r²SCAN+rVV10 run on YCuS2 in No. 62 finished: net spin moment = 0.0 μB/atom
r2SCAN meta-GGA run on ScTi5N3 in No. 31 finished: minimum plasma frequency over all directions = 2.50 eV, plasma frequency maximized over polarization directions = 3.21 eV, plasma frequency ωp along a = 3.21 eV, b-axis plasma frequency = 2.50 eV, ωp (E ∥ c) = 2.60 eV, square root of the Fermi-surface average of v_F² = 2.93 10⁵ m/s
r²SCAN+rVV10 run on Sc3TaC3 in P21/m finished: ΔHf = -0.7 eV per atom
r²SCAN+rVV10 run on cristobalite silicon dioxide in No. 92 (remark: with most of the surface rearranged) finished: elongation of the equilibrium crystal shape = 1, flatness of the minimum-surface-energy crystal shape = 1.28, percentage of total facet area from the dominant form in the equilibrium morphology = 37 %, Wulff-shape surface energy Σγ_hkl A_hkl/ΣA_hkl = 1.80 J/m², E_f of a 5 nm nanoparticle = -2.847 eV per atom [experiment: SiO2 (amorphous): mean surface energy = 0.259 J/m² (296 K, surface enthalpy, dried precipitated silica gel, heat of solution calorimetry)]
r²SCAN+rVV10 run on Mg2MnN2 in No. 71, neutral magnesium monovacancy finished: M_tot(with vacancy) − M_tot(pristine) = 0.10 μ_B
r2SCAN meta-GGA run on K2PdSnSe4 in No. 140 finished: ΔHf = -0.9 eV per atom
DFT (PBEsol) run on WNi12Sn2Te2 in Amm2 finished: net spin moment = 0.0 μB/atom
r2SCAN meta-GGA run on IrS2 in P-1 finished: atomic volume = 18 Å^3/atom [experiment: IrS2 (Pnma): volume = 16.54 Å³/atom (diffraction)]